DFT results

Crystal	Symmetry	System	Method	Remark	V/N [Å3/atom]	experimental value
InAlP2	I-42d	under biaxial strain of -3% in the (001) plane	DFT (r2SCAN)	-	22.2	-
YHfN2	R-3m	-	r²SCAN+SOC	-	12.9	-
Cs3K2AgSb2	R-3m	-1.5% biaxial strain in the (0001) plane	DFT (LDA)	-	36.8	-
Zr3As	Pm-3n	-	optPBE-vdW	-	20.7	-
AuTlBr4	C2/m	-2.25% biaxial strain in the (010) plane	r²SCAN+rVV10	-	31.4	-
Ga2AlPAs2	I-4m2	under biaxial strain of +1.6% in the (001) plane	PET-OMAD-S (machine-learned potential)	-	22.2	-
cubic GeTe	Fm-3m	-	DFT-PBEsol	-	25.6	volume 26.81 Å³/atom (diffraction)
CdCo3O4	P-4m2	-	hybrid DFT (HSE06)	not the ground state	13.0	-
BaSr	P63/mmc	-	PET-MAD-S 1.6 (machine-learned potential)	-	59.8	-
KClF6	R-3	+1.5% uniaxial strain along [11-20]	r²SCAN+D3(BJ)	-	13.8	-
LaZrCu2Ga2	P-6m2	-	DFT (r2SCAN)	-	19.3	-
HfV3Si2C2	P3m1	-	hybrid DFT (HSE06)	-	12.0	-